DFT results

MACE-MPA-0+D3(BJ) (machine-learned potential) predicts that BaBi2O4 (C2/m) (pressure: 6 GPa) (remark: without LO-TO splitting) has a highest zone-center phonon of 649 cm⁻¹. DFT (r2SCAN) gives Pd4AgAl5 (P4/mmm) a density of states within about 0.2 eV of the Fermi level of 0.277 states/eV per atom. rMS-RPBEl gives Ga5N3Sb2 (R3m) (remark: doubtful: it includes the strain energy of another functional's geometry) a formation energy of -0.1 eV per atom. DFT (r2SCAN) predicts that Li2ZnCl4 (P-42m) has a static dielectric constant of 5. Experimentally, LiSn (P2/m) has a band gap of 0 eV (metallic, no gap). HISS gives LiSn (P2/m) a theoretical band gap of 0.0 eV. DFT (PBEsol) gives TiCr5 (C2/m) a volume of 12 Å³ per atom. As measured, unstrained TeO2 (alpha-TeO2 (paratellurite), P41212) has a smallest direct gap of 3.79 eV (powder, diffuse reflectance spectroscopy). hybrid DFT (HSE06) gives gamma-TeO2 (P212121) ([010]–[001] shear strain: +3%) a theoretical smallest direct gap of 4.465 eV. Experiment gives MnAlGe (P4/nmm) at ambient pressure a band gap of 0 eV (metallic, no gap). DFT (PBEsol) predicts that C38-type MnAlGe (pressure: 15 GPa) has a theoretical band gap of 0.0 eV.